Calculated properties

LaCa3Si8 (P-4m2), substitutional Al on the Si site (site 1 of 4), doped with 6.25% aluminum by DFT-PBE → unit-cell parameter a 4.326 Å, length of lattice vector c 13.63 Å, doped-site bond distance d_avg, averaged over the 3 nearest neighbours 2.434 Å, lattice volume change on a per-atom basis 0.274 %
ZnSiPAs(11-20) surface (R3m), 3.8 Å thick by PET-OMat-S (machine-learned potential) → surface energy per unit area 0.49 J/m²
Ni2Fe3 (C2/m) by WC → computed band gap E_g 0.00 eV
NbSSe (P-6m2), neutral S-on-Se antisite defect, 24-atom simulation cell, with respect to the elemental phases by rev-vdW-DF2 (remark: doubtful: it includes the strain energy of another functional's geometry) → formation energy -0.72 eV
rutile VO2 (P42/mnm), (100) surface, 11.5 Å film by PBEsol+U → magnetization M 0.33 μ_B/atom
NbPS (Immm), (001) surface, 17.9 Å film by r²SCAN+rVV10 (remark: doubtful: it includes the strain energy of another functional's geometry) → surface energy per unit area 1.56 J/m²
PdNi2Sb4(001) surface (C2/m), 5.3 Å thick by DFT-PBEsol → average nearest-neighbor distance 2.574 Å, slab thickness between the outermost nuclei 3.493 Å, closest atom–atom distance 2.540 Å
Bi2Mg2Ba (P-3m1), substitutional As on the Bi site, substituted fraction x = 1/12 by DFT-r2SCAN → ΔE_sub -0.68 eV
NiZrSi2(100) surface (Pmn21), 9.7 Å thick by DFT-PBE → surface energy per unit area 1.33 J/m²
ZnO (zinc monoxide), (10-10) slab, thickness ≈ 14 Å by HSE06@PBE → computed band gap E_g 2.46 eV
SnGeS2Se2 (Pm) by rev-vdW-DF2 (remark: doubtful: the gap is so narrow that the bands may be inverted) → reciprocal of the direction-averaged inverse hole effective mass 0.543 m_0
Cs2AgInCl6 double perovskite (Fm-3m) by DFT-PBEsol → enthalpy of formation -1.44 eV per atom
rock-salt CaO (Fm-3m), (001) surface, 7.2 Å film by DFT-PBEsol → average nearest-neighbor distance 2.349 Å, slab thickness between the outermost nuclei 4.712 Å, closest atom–atom distance 2.341 Å
AgPdAl2 (Fm-3m), (110) surface, 11.1 Å film by DFT-r2SCAN (remark: doubtful: it includes the strain energy of another functional's geometry) → surface energy per unit area 1.02 J/m²
Si3C (Imm2), neutral interstitial H atom, supercell of 40 atoms, under silicon-rich conditions by DFT-PBEsol → formation energy 0.53 eV
ZnMn (Pm-3m), substitutional Ni on the Mn site, doped with 25% nickel by DFT-r2SCAN → D(E) averaged from about 0.4 eV below to about 0.4 eV above E_F 0.508 states/eV per atom, spin polarisation in the vicinity of the Fermi level -26.44 %, total spin moment m_s of the cell 10.29 μ_B, largest single-site spin moment (m_max) 3.546 μ_B
GaAlO3 (R3c), neutral Al vacancy, 40-atom simulation cell, with respect to the elemental phases by PBE+D3(BJ) (remark: doubtful: it includes the strain energy of another functional's geometry) → formation energy 12.11 eV
Ag2Co2AlGaO6 (Pmm2) by DFT-HSE06 (remark: not the ground state) → magnetization M 0.50 μ_B/atom
TiOCl (titanium(III) oxide chloride) (Pmmn), ultrathin sheet, 1L by rev-vdW-DF2 → D(E) averaged from about 0.2 eV below to about 0.2 eV above E_F 0.509 states/eV per atom
ZnCdSSe (P3m1), neutral Se vacancy (next to 4 Cd), calculated in a cell of 32 atoms by SCAN → computed max. energy gap near E_F 1.498 eV, computed energy gap between occupied and unoccupied states 1.498 eV; vs lab value: Cd0.5Zn0.5S0.5Se0.5 (wurtzite, P63mc): band gap 2.45 eV (film, 300 K, optical transmission)
Al4GeO8(001) surface (C2/m), 22.7 Å thick by DFT-PBEsol → ionization potential (IP) 6.66 eV
Al4GaP5(100) surface (I-4), 13.0 Å thick by DFT-PBEsol → ionization potential (IP) 5.55 eV
Li2LuMg(110) surface (Fm-3m), 5.0 Å thick by DFT-PBE → D(E) averaged from about 0.2 eV below to about 0.2 eV above E_F 0.979 states/eV per atom
β-TeO2 (Pbca), sheet, 1 layer by PBE+D3(BJ) → enthalpy of formation -1.02 eV per atom
In3Ga2As5 (Cm), neutral Ga vacancy (site 2 of 2), 40-atom simulation cell, with respect to the elemental phases by DFT-PBEsol (remark: doubtful) → formation energy 2.93 eV
Ag4BrClI2 (I4mm) by PBE+D3 (remark: doubtful: it includes the strain energy of another functional's geometry) → formation energy referenced to the P4mm phases of Ag2ClI and Ag2BrI 7.569 meV atom⁻¹
SnNbS4 (P-3m1), substitutional Sb on the S site (next to 3 Nb), doped with 25% antimony by PBE+D3(BJ) → unit-cell parameter a 3.515 Å, length of lattice vector c 12.29 Å, doped-site bond distance d_avg, averaged over the 3 nearest neighbours 2.928 Å, lattice volume change on a per-atom basis 7.839 %
Ga3P2Sb(010) surface (Imm2), 6.1 Å thick by DFT-PBE → vacuum work function 4.68 eV
SrZn2AsSb (P3m1), (11-20) surface, 8.7 Å film by DFT-PBEsol → surface energy per unit area 0.53 J/m²
Co2PtSi6(001) surface (Immm), 5.8 Å thick by DFT-r2SCAN (remark: doubtful) → D(E) averaged from about 0.2 eV below to about 0.2 eV above E_F 0.370 states/eV per atom
MgScGaO4 (R3m), (11-20) surface, 4.9 Å film by DFT (LDA) → electron affinity 2.91 eV
Mo2WS3Se3 (Cm) by PBE+D3(BJ) → enthalpy of formation -0.82 eV per atom